First-principles data

Compound & Space group & Case & Method & Remark & Result & lab value \\
\hline
Cs$_2$UO$_2$Cl$_4$ & No. 12 & (010) biaxial strain, ε = +4.5% & DFT-r2SCAN & - & lattice constant a 12.55 Å; lattice constant b 7.487 Å; lattice constant c 6.143 Å; density 3.974 g/cm³; mean distance to the nearest neighbour 2.568 Å; longest distance from Cs to its first shell of neighbours 3.830 Å & Cs2UO2Cl4 (C2/m): a = 11.929, b = 7.704, c = 5.816 Å (X-ray diffraction, on the paper's own axes) \\
Hg$_8$SeTe$_7$ & No. 25 & (001) biaxial strain, ε = +1.2% & DFT-r2SCAN & - & lattice constant a 4.679 Å; lattice constant b 9.364 Å; lattice constant c 12.79 Å; density 7.635 g/cm³; mean distance to the nearest neighbour 2.813 Å; shortest distance from Te to its first shell of neighbours 2.835 Å & - \\
Co$_3$Pt$_4$Cu & No. 123 & - & DFT-r2SCAN & - & lattice constant a 2.697 Å; lattice constant c 14.70 Å; density 15.84 g/cm³; mean distance to the nearest neighbour 2.635 Å & - \\
Nb2C & P-3m1 & -1% biaxial strain in the (11-20) plane & DFT-r2SCAN & - & lattice constant a 3.115 Å; lattice constant c 4.933 Å; density 7.859 g/cm³; mean distance to the nearest neighbour 2.178 Å; shortest distance from Nb to its first shell of neighbours 2.178 Å; longest distance from Nb to its first shell of neighbours 2.197 Å & unstrained Nb2C (Mo2C type, P-3m1): a = 3.122, c = 4.964 Å, density = 7.85 g/cm³ (x-ray) \\
KScPb$_2$O$_6$ & No. 123 & external pressure of 6 GPa & DFT-r2SCAN & - & lattice constant a 4.058 Å; lattice constant c 8.404 Å; density 7.133 g/cm³; mean distance to the nearest neighbour 2.220 Å; mean distance from the Pb site to its 6 nearest neighbours 2.099 Å & - \\
SnSi$_4$O$_9$ & No. 5 & external pressure of 4.5 GPa & DFT-HSE06 & - & lattice constant a 6.986 Å; lattice constant b 10.95 Å; lattice constant c 4.327 Å; density 4.122 g/cm³; mean distance to the nearest neighbour 1.669 Å; shortest distance from O to its first shell of neighbours 1.596 Å & - \\
In4PbGe3Te4 & Pm & - & r2SCAN+D3(BJ) & - & lattice constant a 7.440 Å; lattice constant b 4.290 Å; lattice constant c 12.58 Å; density 5.881 g/cm³; mean distance to the nearest neighbour 2.686 Å; β of the conventional cell 101.3 ° & - \\
V$_3$Mo$_2$ & No. 166 & - & DFT-r2SCAN & - & lattice constant a 4.246 Å; lattice constant c 13.62 Å; density 8.078 g/cm³; mean distance to the nearest neighbour 2.599 Å; shortest distance from V to its first shell of neighbours 2.593 Å; longest distance from V to its first shell of neighbours 3.056 Å & - \\
PtPd$_3$ & No. 65 & - & DFT-PBEsol & - & lattice constant a 5.491 Å; lattice constant b 7.775 Å; lattice constant c 2.743 Å; density 14.59 g/cm³; mean distance to the nearest neighbour 2.743 Å & - \\
HfTi$_4$N$_5$ & No. 139 & +0.75% strain applied along the [110] axis & DFT-r2SCAN & - & lattice constant a 3.055 Å; lattice constant c 21.52 Å; density 7.275 g/cm³; mean distance to the nearest neighbour 2.097 Å; shortest distance from Ti to its first shell of neighbours 2.061 Å; longest distance from Ti to its first shell of neighbours 2.275 Å & - \\
Y$_2$AsSb & No. 194 & - & DFT-r2SCAN & - & lattice constant a 4.236 Å; lattice constant c 14.18 Å; density 5.644 g/cm³; mean distance to the nearest neighbour 2.979 Å & - \\
Sc$_4$ZrFe$_5$ & No. 123 & external pressure of 6 GPa & DFT-r2SCAN & doubtful: the run may have ended in a false, metastable or unconverged electronic or spin state & lattice constant a 3.185 Å; lattice constant c 15.07 Å; density 5.977 g/cm³; mean distance to the nearest neighbour 2.682 Å; shortest distance from Sc to its first shell of neighbours 2.643 Å; longest distance from Sc to its first shell of neighbours 2.790 Å & - \\
Ag$_2$CoSnS$_4$ & No. 82 & (001) biaxial strain, ε = +1% & DFT-r2SCAN & - & lattice constant a 5.824 Å; lattice constant c 10.68 Å; density 4.783 g/cm³; mean distance to the nearest neighbour 2.370 Å; shortest distance from Co to its first shell of neighbours 2.281 Å; longest distance from Co to its first shell of neighbours 2.281 Å & - \\
UCo2Si2 & Fmmm & - & DFT-PBEsol & - & lattice constant a 5.418 Å; lattice constant b 5.423 Å; lattice constant c 9.481 Å; density 9.824 g/cm³; mean distance to the nearest neighbour 2.399 Å & - \\
ScFeC$_2$ & No. 38 & (001) biaxial strain, ε = +0.8% & DFT-PBEsol & - & lattice constant a 3.216 Å; lattice constant b 4.496 Å; lattice constant c 5.739 Å; density 4.997 g/cm³; mean distance to the nearest neighbour 1.776 Å; shortest distance from Sc to its first shell of neighbours 2.432 Å & - \\
Sc$_2$InS & No. 166 & - & DFT-r2SCAN & - & lattice constant a 3.572 Å; lattice constant c 22.68 Å; density 4.708 g/cm³; mean distance to the nearest neighbour 2.679 Å & - \\